Calculated properties

| Compound | Space group | System | Functional | Remark | Result | expt. |
|---|---|---|---|---|---|---|
| Cd4SeTe3 | Cm | -2.4% biaxial strain in the (100) plane | HSE06@PBE | - | calculated energy band gap 1.1 eV | - |
| Ta3Cr2AlB5 (tantalum chromium aluminum boride) | P6_3/mmc | - | DFT-PBE | - | mean atomic volume 12 A^3/atom | - |
| Nb-Ru-Co-Al compound NbRuCoAl | P4mm | biaxially strained by -2.4% in the (001) plane | DFT-r2SCAN | - | mean atomic volume 13 A^3/atom | - |
| NaLiTa2O6 | P4/mmm | - | DFT-r2SCAN | doubtful | harmonic average of the effective mass of holes over crystal directions 1.784 mₑ | - |
| Ga3Al3P2As4 | P3m1 | - | HSE06@PBE | - | calculated minimum direct energy gap 1.800 eV | - |
| VPdGe (vanadium palladium germanide) | P4/nmm | - | DFT (LDA) | - | calculated energy band gap 0.0 eV | - |
| GeSc2Te4 | I-4m2 | - | WC | - | calculated minimum direct energy gap 0.191 eV | - |
| TaInS2 (tantalum indium sulfide) | P-6m2 | - | MACE-MPA-0 (machine-learned potential) | - | mean atomic volume 22 A^3/atom | - |
| Al5InAs3P3 | P1 | - | rSCAN | - | calculated energy band gap 1.8 eV | - |
| K2NF | P-6m2 | at 5 GPa | DFT-PBE | - | DOS near EF (about ±0.2 eV) 0.865 states/eV per atom | - |
| Sn3S2Se4 | C2/m | C2/m-ordered, unlike-pair fraction 56% | PBE+D3(BJ) | - | lattice parameter a 19.62 Å; cell length b 3.788 Å; lattice parameter c 5.955 Å; mass per unit volume 5.524 g/cc; average nearest-neighbour interatomic distance 2.653 Å; cell angle beta (conventional cell) 90.00 ° | - |
| TiSiN | I-4m2 | - | PET-MAD-S 1.6 (machine-learned potential) | - | lowest Γ-point phonon frequency excluding acoustic modes (imaginary reported as negative) -380.6 cm⁻¹ | - |
| C3Si | R3m | - | GFN1-xTB (tight binding) | - | mean atomic volume 8 A^3/atom | - |
| silver cobalt oxide | R-3m | cell parameters taken from NaCoO2 | DFT (LDA) | - | C33 370.5 GPa; C44 8.79 GPa; polycrystalline Poisson's ratio ν (Hill average) 0.457 | - |
| Cd2Sb2Te5 | P-3m1 | uniaxially strained by +1.5% along [11-20] | PET-OMat-S+D3(BJ) (machine-learned potential) | - | mean atomic volume 30 A^3/atom | - |
| Ag2Cu3InSn2 | Pm | at 4.5 GPa | DFT-r2SCAN | - | DOS near EF (about ±0.2 eV) 0.317 states/eV per atom | - |
| rubidium fluoride | Fm-3m | cell parameters taken from CsF | DFT (LDA) | - | polycrystalline Poisson's ratio ν (Hill average) 0.174; polycrystalline P-wave velocity 2.743 km/s; polycrystalline transverse sound velocity 1.723 km/s; θD^el 194.4 K | unstrained RbF (NaCl structure, Fm-3m): Poisson's ratio 0.299 (polycrystal, 298 K, Voigt-Reuss-Hill average of single-crystal constants, from single-crystal elastic constants); unstrained RbF (rock salt, Fm-3m): longitudinal speed of sound 3.416 km/s (295 K, Hill average of single-crystal constants, ultrasonic pulse), transverse speed of sound 1.828 km/s (295 K, Hill average of single-crystal constants, ultrasonic pulse); unstrained RbF (rocksalt, Fm-3m): Debye temperature 221 K (calorimetric, low-temperature limit) |
| Ga2AlAs3 (gallium aluminum arsenide) | Imm2 | biaxially strained by +1.5% in the (001) plane | HSE06@PBE | - | calculated energy band gap 1.4 eV | - |
| Mn-Zn compound MnZn4 | Im-3m | uniaxially strained by +2% along [001] | PW91 | not the ground state | calculated energy band gap 0.0 eV | - |
| AlB7N6Sb2 | Pm | - | PBE+D3(BJ) | - | enthalpy of formation -0.5 eV per atom | - |
| PdSb2 | C2/c | -2.4% biaxial strain in the (001) plane | DFT-r2SCAN | - | mean atomic volume 25 A^3/atom | unstrained PdSb2 (Pa-3): volume 22.45 Å³/atom (diffraction) |
| BaAl2HfO6 (barium aluminum hafnium oxide) | P4/mmm | at p = 2.5 GPa | DFT-r2SCAN | - | lattice parameter a 3.727 Å; lattice parameter c 7.416 Å; mass per unit volume 7.508 g/cc; average nearest-neighbour interatomic distance 1.987 Å; minimum first-shell distance around Ba 2.635 Å; longest Ba bond length in the first coordination shell 2.838 Å | - |
| Ba2SrZr3O9 (barium strontium zirconium oxide) | Pmm2 | - | SevenNet-l3i5 (machine-learned potential) | - | enthalpy of formation -3.2 eV per atom | - |
| Ni2Al2Si (nickel aluminum silicide) | P6_3/mmc | - | DFT-PBE | - | magnetization M 0.0 μ_B/atom | - |